According to r2SCAN, Mg<sub>6</sub>SeTe<sub>5</sub> (space group Cmmm, #65) has a ρ<sub>calc</sub> of 4.708 g/cm^3, an average distance from each atom to its closest neighbor of 2.869 Å, a unit cell dimension a of 5.872 Å, a unit-cell edge length b of 17.65 Å, a c-axis lattice parameter of 5.873 Å and a mean distance d<sub>avg</sub> of the 6 nearest atoms from the Mg site of 2.940 Å.
According to WC, a sheet of VSn2S6 (-1% biaxial strain in its plane) (remark: doubtful) has a N(E) within ~0.2 eV of E<sub>F</sub> of 0.423 states/eV per atom.
According to PBE, titanium orthosilicate (TiSiO<sub>4</sub>) (space group F-43m, #216) has a ρ<sub>calc</sub> of 1.834 g/cm^3 and an average distance from each atom to its closest neighbor of 1.669 Å.
According to SCAN, Ti<sub>2</sub>AlO<sub>4</sub> (space group Fd-3m, #227) (at 9 GPa) has a N(E) within ~0.4 eV of E<sub>F</sub> of 0.459 states/eV per atom.
According to PBEsol, a freestanding sheet of TiSSe (+3% uniaxial strain in its plane, at right angles to a shortest lattice vector) has a N(E) within ~0.2 eV of E<sub>F</sub> of 0.237 states/eV per atom, a strain energy of 5.142 meV/atom and a uniaxial stress (tension positive) of 1.875 N/m.
At the MACE-MPA-0 (machine-learned potential) level, LaNiZn<sub>2</sub> (space group Cmmm, #65) (+2.4% uniaxial strain along [010]) shows a strain energy of 1.894 meV/atom and a uniaxial stress σ (positive in tension) of 1.237 GPa.
Experiment gives PbS (Fm-3m) a band gap of 0.41 eV (cubic, 298 K). At the LDA level, B1 lead(II) sulfide (remark: doubtful: the gap is so narrow that the bands may be crossed or inverted) shows a calculated band gap of 0.0 eV.
At the r2SCAN level, Ge2BiSb3Te8 (space group Pm) shows an E<sub>f</sub> of 0.0 eV/atom.
At the PBEsol level, a freestanding sheet of magnesium iodide (MgI<sub>2</sub>) shows a calculated band gap of 3.6 eV.
According to r2SCAN+rVV10, MoHfTe<sub>4</sub> (space group P-6m2, #187) (remark: doubtful: it includes the strain energy of another functional's geometry) has an E<sub>f</sub> of -0.5 eV/atom.
According to r2SCAN, Mo2N (space group R-3m) has a N(E) within ~0.2 eV of E<sub>F</sub> of 0.531 states/eV per atom and a ⟨v<sub>F</sub>⟩ of 4.211 10⁵ m/s.
At the PBE level, Hg<sub>2</sub>AsF (space group P-6m2, #187) (-0.75% biaxial strain in the (0001) plane) shows an average volume per atom of 24 Å^3/atom.
At the LDA level, phosphorus triiodide (PI<sub>3</sub>) (space group R-3, #148) (-1% uniaxial strain along [1-100]) (remark: doubtful: the k-points may have missed a band edge, or a crossing of bands) shows a calculated minimum direct energy gap of 1.808 eV.
At the PET-MAD-S 1.6 (machine-learned potential) level, K<sub>5</sub>RbS<sub>6</sub> (space group Amm2, #38) (-4.5% biaxial strain in the (100) plane) shows a strain energy of 15.78 meV/atom and a mean in-plane normal stress in the tension-positive convention of -1.794 GPa.
According to HSE06@PBE, Cs2SeBr3I3 (space group R3m) has a calculated minimum direct energy gap of 2.115 eV.
Experimentally, unstrained Ge (Fd-3m) has a volume of 22.63 Å³/atom (298 K, diffraction). At the Tersoff (force field) level, 4H-germanium (+1% biaxial strain in the (0001) plane) shows an average volume per atom of 23 Å^3/atom.
Experimentally, YB6 (Pm-3m) has a Young's modulus of 383 GPa. At the r2SCAN level, YB6 (space group Pm-3m) shows a N(E) within ~0.2 eV of E<sub>F</sub> of 0.117 states/eV per atom, a Hill Young's modulus E<sub>H</sub> of 228.1 GPa, a c<sub>11</sub> of 480.7 GPa and a c<sub>12</sub> of 28.67 GPa.
When unstrained Ga7Te10 (R32) is measured, the volume is 31.10 Å³/atom (diffraction). According to PBE, Ga<sub>7</sub>Te<sub>10</sub> (space group R32, #155) (-2% biaxial strain in the (0001) plane) has an average volume per atom of 32 Å^3/atom.
According to r2SCAN, a freestanding sheet of tungsten disulphide (WS<sub>2</sub>) has an E<sub>vac</sub> − E<sub>VBM</sub> of 5.9 eV.
According to PBEsol, a freestanding sheet of MnPTe<sub>3</sub> (+3% biaxial strain in its plane) has a N(E) within ~0.2 eV of E<sub>F</sub> of 0.802 states/eV per atom, a spin polarisation near the Fermi level of -45.83 % and a maximum spin magnetic moment on a single atom of 1.766 μB.
According to HSE06, SnSi<sub>3</sub>O<sub>8</sub> (space group P3, #143) has a calculated band gap of 5.4 eV.
At the LDA level, antiperovskite Co<sub>3</sub>SnC (+1.2% biaxial strain in the (001) plane) shows a N(E) within ~0.2 eV of E<sub>F</sub> of 1.016 states/eV per atom, a spin polarisation near the Fermi level of 7.24 % and a maximum spin magnetic moment on a single atom of 0.364 μB.
According to PBEsol, simple cubic tin has a N(E) within ~0.2 eV of E<sub>F</sub> of 0.567 states/eV per atom.
According to PBE+U, La<sub>3</sub>Cr<sub>5</sub>SnO<sub>14</sub> (space group P321, #150) has a magnetization M of 0.7 μ_B/atom.